Task: estimate the DFT-LDA result for GaBAs₂ (No. 160).
Answer: calculated Eg^dir 0.555 eV

Q: What does GGA-PBE give for Na₂MoSe₄ (No. 189)?
A: The ρ is 4.588 g/cm3, the average nearest-neighbour interatomic distance is 2.664 angstrom, the length of lattice vector a is 12.94 angstrom, the unit cell dimension c is 3.428 angstrom and the mean Mo-site bond distance (CN = 6) is 2.531 angstrom.

Task: estimate the BLYP result for Fe₆PtNi (No. 187) (remark: doubtful: it includes the strain energy of another functional's geometry).
Answer: ΔEf 0.24 eV atom⁻¹

Task: estimate the PBE+D3(BJ) result for BiSbSeTe₂ (No. 8) (+1.5% biaxial strain in the (001) plane).
Answer: length of lattice vector a 20.43 angstrom, b 4.303 angstrom, unit cell dimension c 7.257 angstrom, ρ 6.976 g/cm3, average nearest-neighbour interatomic distance 2.981 angstrom and minimum distance from Se to its nearest neighbors 2.857 angstrom

Task: estimate the GGA-PBE result for Pt₃Fe (No. 123) (+2.4% biaxial strain in the (001) plane).
Answer: strain perpendicular to the (001) plane -2.948 %

Measurements on CuInS2 (I-42d) find a volume of 21.20 Å³/atom (diffraction).
Q: What does CHGNet 0.3.0 (machine-learned potential) give for chalcopyrite CuInS2 (I-42d)?
A: The mean atomic volume is 21.7 Å³/atom.

Q: What does GGA-PBE give for Zn6S5Te (Cm) (-1% uniaxial strain along [100])?
A: The mean atomic volume is 21.5 Å³/atom.

Task: estimate the GGA-PBEsol result for MgAg₂ (No. 227).
Answer: mean atomic volume 18.8 Å³/atom